- BaAl₂Se₄ in Cccm, #66: DFT (r2SCAN) (remark: without LO-TO splitting) highest zone-center phonon 435 cm⁻¹
- LaScNi2Ga2 in P-3m1: HISS+SOC density of states within about 0.2 eV of the Fermi level 0.557 states/eV per atom
- TiPd₂ in I4/mmm, #139: MACE-MPA-0 (machine-learned potential) volume 16 Å³ per atom
- ordered In₀.₆Ga₀.₄P₀.₄Sb₀.₆ in R3m, #160: DFT (PBEsol) formation energy 0.0 eV per atom
- ε-InSe in P-6m2, +1.5% uniaxial strain along [11-20]: DFT-LDA (remark: doubtful: the gap is so narrow that the bands may be crossed or inverted) calculated band gap 0.1 eV; vs experiment: unstrained InSe (P-6m2): band gap 1.31 eV (4 K, near-band-edge photoluminescence peak)
- ordered Mg₀.₅Hg₀.₅BeTe₂ in P4̄2m, #111: hybrid DFT (HSE06) bulk modulus 48 GPa
- LaLuCu2O2S2 in P4mm: r2SCAN+D3(BJ)-ATM calculated smallest direct gap 1.756 eV
- ordered Sn₀.₃₇₅Ge₀.₆₂₅ in Cm, #8, (001)-plane biaxial strain: +3%: DFT (PBEsol) lowest optical phonon at the zone centre (negative if imaginary) 40.35 cm⁻¹
- MgTiIrAl in F4̄3m, #216: mBEEF volume 15 Å³ per atom
- Mo₂Ag₂Cu in I4mm, #107, at 8 GPa: v2-sregTM density of states within about 0.2 eV of the Fermi level 0.654 states/eV per atom
- NaGeO₆I in P312, #149: PBE0 calculated smallest direct gap 5.679 eV
- PbCaS₂ in R3̄m, #166: PBEsol+D3 electron effective mass 0.26 electron masses
- ScAgS₂ in P3m1, #156: PET-MAD-S 1.6 (machine-learned potential) lowest optical phonon at the zone centre (negative if imaginary) 46.55 cm⁻¹
- Nb2Pd3 in Immm, -1.5% uniaxial strain along [010]: HSEsol+SOC calculated band gap 0.0 eV
- ordered Hf₀.₈Ti₀.₂S₁.₂Se₀.₈ in P3m1, #156: rVV10 (remark: doubtful: the gap is so narrow that the bands may be inverted) electron effective mass 1.14 electron masses
- ordered Sc₀.₇₅Al₀.₂₅N in Pm3̄m, #221, at 8 GPa: DFT (r2SCAN) volume 10 Å³ per atom